Computed values

At the HSE06+D3 level, S in C2/c (-1.5% biaxial strain in the (100) plane) shows a calculated band gap of 3.23 eV. Measurements on unstrained S (Fddd) find a band gap of 2.6 eV (300 K). According to DD-RSH-CAM, B2 magnesium oxide (at 12 gigapascals) has a calculated band gap of 6.59 eV. Experiment gives MgO (NaCl type, Fm-3m) at ambient pressure a band gap of 8.0 eV. According to DFT-LDA, AgCu2 in Cmcm (+4.5% shear strain between [100] and [010]) has a calculated band gap of 0.00 eV. According to HSEsol, TaYN$_2$O in Ima2, #46 has a calculated band gap of 1.85 eV. Measurements on TaYN2O (alloy, Pnma) find a band gap of 2.1 eV (diffuse reflectance). According to HSE, Pd3Ni2 in C2/c (no spin) has a calculated band gap of 0.00 eV. At the WC level, Ga$_2$GeTe in Pmn2$_1$, #31 shows a calculated band gap of 0.00 eV. At the HLE17 level, gold triiodide in P2$_1$/c, #14 (remark: doubtful: the gap is so narrow that the bands may be crossed or inverted) shows a calculated band gap of 0.12 eV. According to MS0, Bi$_2$Sr$_2$O$_7$ in Imma, #74 has a calculated band gap of 0.77 eV. At the r2SCAN-L level, Pd$_4$RhSc$_5$ in P4/mmm, #123 shows a calculated band gap of 0.00 eV. According to GGA-PBEsol, pyrochlore Lu2V2O7 in Fd-3m (spins alternating (001) planes) has a calculated band gap of 0.00 eV. At the r²SCAN level, Fr$_2$TeCl$_6$ in Fm$\bar{3}$m, #225 (biaxially strained by +1.6% in the (110) plane) shows a calculated band gap of 2.98 eV. According to DFT-LDA, TlNbOBr4 in C2 (-0.8% biaxial strain in the (010) plane) has a calculated band gap of 0.95 eV. At the LDA+U level, VMgSe$_2$ in C2/m, #12 shows a calculated band gap of 1.15 eV. At the HSE level, AuAgSr$_2$O$_4$ in C2/m, #12 shows a calculated band gap of 2.73 eV. At the DFT-LDA level, ZrAl$_2$O$_5$ in Cmcm, #63 shows a calculated band gap of 4.70 eV. At the evGW@r2SCAN level, CuAu-I ordered GaInAs$_2$ shows a calculated band gap of 0.75 eV. Measurements on Ga0.5In0.5As (alloy, F-43m) find a band gap of 0.81 eV. According to GGA-PBEsol, gallium(III) oxide in Cmcm, #63 (constrained to the Al$_2$O$_3$ lattice) has a calculated band gap of 2.71 eV. As measured, unstrained Ga2O3 (C2/m) has a band gap of 4.7 eV (approximate value). At the GGA-PBEsol level, In$_3$AgZn$_2$Ba$_6$ in Immm, #71 shows a calculated band gap of 0.00 eV. At the PBEsol+DMFT level, FePbIn$_2$Cl$_6$ in R$\bar{3}$, #148 (uniaxial ε_[11$\bar{2}$0] = -2.4%, ε$_⊥$ = 0) shows a calculated band gap of 2.15 eV. At the GW (G₀W₀@r2SCAN) level, Al$_3$Ga$_5$Te$_3$Se$_5$ in P3m1, #156 shows a calculated band gap of 1.50 eV. At the EV93 level, TiCdBaSe$_4$ in P2$_1$/m, #11 (biaxially strained by -1% in the (100) plane) shows a calculated band gap of 1.52 eV. At the GGA-PBEsol level, GaZr$_3$N in Cmcm, #63 (ε_[001] = -2%, uniaxial) shows a calculated band gap of 0.00 eV. According to GGA-PBEsol, AlScK$_2$F$_4$Cl$_4$ in I4/mmm, #139 has a calculated band gap of 4.43 eV. According to GGA-PBEsol, Li2CdSi in Fm-3m has a calculated band gap of 0.00 eV. According to r2SCAN0+SOC, Cd4MgHgSe4Te2 in Pmm2 (at 6 GPa) has a calculated band gap of 2.11 eV. According to r2SCANh, Cd$_4$Hg$_2$S$_3$Se$_3$ in P3m1, #156 has a calculated band gap of 0.96 eV. At the optPBE-vdW level, Ru$_5$Ge in Cmmm, #65 shows a calculated band gap of 0.00 eV. At the HSE06+D3(BJ) level, HfZrTiTe6 in Cm (+2% uniaxial strain along [010], other dimensions held) shows a calculated band gap of 0.00 eV. At the HSE level, Mo2Co in I4/mcm (-0.75% uniaxial strain along [110]) shows a calculated band gap of 0.00 eV. According to HSE, TaW2Mo5 in I4/mmm has a calculated band gap of 0.00 eV. At the GGA-PBEsol level, Si$_2$C$_3$ in R3m, #160 (at 6 gigapascals) shows a calculated band gap of 0.00 eV. At the GGA-PBEsol level, germania in P2$_1$/c, #14 shows a calculated band gap of 3.51 eV. In the lab, GeO2 (rutile, P42/mnm) shows a band gap of 4.68 eV.